## Cd4HgS5 (space group R-3m), on the lattice of Pb4HgS5
r²SCAN results
remark: doubtful: the gap is so narrow that the bands may be crossed or inverted
calculated smallest direct gap: 0.225 eV

## orthorhombic MgSiN₂, 4 GPa
MN15 results
calculated smallest direct gap: 7.939 eV
median energy of the optical transitions: 12.80 eV
experimental value: MgSiN2 (Pna21): smallest direct gap = 6.35 eV (film, optical transmittance)